Computed values

1. Y₂Co₃ intermetallic (Cmce): r2SCAN volume 17.9 Å³ per atom
2. Ir₂Si₃ (iridium silicide) (Pnma): r2SCAN volume 14.5 Å³ per atom
3. AlSn₃Sb₃ (aluminum tin antimonide) (P6₃/mmc): r2SCAN+rVV10 volume 29.3 Å³ per atom
4. Y₂NiSnSe₆ (yttrium nickel tin selenide) (P2₁/c): r2SCAN+rVV10 volume 23.0 Å³ per atom
5. Sr₂GeO₃ (Pbca): r2SCAN volume 17.0 Å³ per atom
6. Cs5Ge2TeS6 (P-1): r2SCAN volume 37.3 Å³ per atom
7. CuTe2Cl (Cmce): optB86b-vdW volume 26.4 Å³ per atom [expt.: CuTe2Cl (P21/c): volume = 27.39 Å³/atom (diffraction)]
8. InWN₂ (indium tungsten nitride) (P6̄m2), spin-unpolarized: r2SCAN volume 12.9 Å³ per atom
9. NbCo3P2 (Amm2): PBEsol volume 11.5 Å³ per atom
10. NiW2O7 (P2/c): r2SCAN+U+rVV10 volume 11.1 Å³ per atom
11. Ba₃Sn₄Ge₂ (barium tin germanide) (Pnma): r2SCAN volume 35.4 Å³ per atom
12. Ca₃MnAsF₅ (P6₃mc): r2SCAN+U volume 16.1 Å³ per atom